| Compound | Space group | Case | Theory | Remark | Result | observed |
|---|---|---|---|---|---|---|
| YSc$_{2}$InN$_{4}$ | P4mm, No. 99 | (001) biaxial strain, ε = +2.25% | DFT (PBEsol) | - | atomic volume 12.7 Å³/atom | - |
| Sr$_{2}$AlTaO$_{6}$ | I4/m, No. 87 | - | DFT (PBEsol) | - | formation energy -3.17 eV/atom | - |
| Ag$_{3}$SF | R3, No. 146 | - | r²SCAN+D3(BJ) | - | electron effective mass m* 0.29 m_e | - |
| Ta$_{3}$Mo$_{3}$Al$_{2}$C$_{4}$ | P3m1, No. 156 | - | DFT-LDA | doubtful: it includes the strain energy of another functional's geometry | formation energy -0.29 eV/atom | - |
| BaMg$_{2}$S$_{3}$ | P$\bar{3}$m1, No. 164 | - | DFT (PBEsol) | - | C13 41.79 GPa; C33 122.8 GPa; C44 40.56 GPa; Poisson's ratio ν$_{H}$ in the Hill approximation 0.273; speed of sound (longitudinal, polycrystalline) 5.461 km/s; transverse elastic wave velocity in the polycrystal 3.052 km/s | - |
| Sr$_{2}$AsCl | R$\bar{3}$m, No. 166 | biaxially strained by +3% in the (0001) plane, cell otherwise fixed | DFT (PBEsol) | - | elastic strain energy 13.61 meV atom⁻¹; mean in-plane stress σ$_{∥}$ (positive = tensile) 2.273 GPa | - |
| Hg2ZnCd3Se6 | P1 | - | DFT (PBEsol) | - | transverse elastic wave velocity in the polycrystal 1.589 km/s; Debye temperature derived from elastic moduli 176.9 K | - |
| antiperovskite Sr3SnO | Pm-3m | +1.6% uniaxial strain along [001] | PBEsol+D3 | - | lowest zone-center optical phonon frequency (negative if imaginary) 84.05 1/cm | - |
| wurtzite-derived Zn$_{2}$PN$_{3}$ | - | (010) biaxial strain, ε = +1% | r²SCAN+D4 | - | calculated smallest direct gap 3.780 eV | - |
| VN$_{2}$S$_{6}$ | R3, No. 146 | (0001) biaxial strain, ε = +1.5% | r²SCAN+rVV10 | - | DOS within ~0.2 eV of E$_{F}$ 0.375 states/eV per atom | - |
| CrAu4 | C2/m | +3% biaxial strain in the (001) plane | DFT (PBEsol) | - | DOS within ~0.4 eV of E$_{F}$ 0.492 states/eV per atom; highest Γ-point phonon frequency of the simulation cell 193.7 1/cm; highest spin magnetic moment among all atomic sites 3.574 μB; elastic strain energy 15.05 meV atom⁻¹; mean in-plane stress σ$_{∥}$ (positive = tensile) 4.755 GPa | unstrained CrAu4 (Au4X structure, I4/m): ordered moment 3.2 μB (for Cr, literature magnetic measurement) |
| Ti$_{4}$NbWAl$_{6}$ | C2/m, No. 12 | - | DFT (PBEsol) | - | atomic volume 15.7 Å³/atom | - |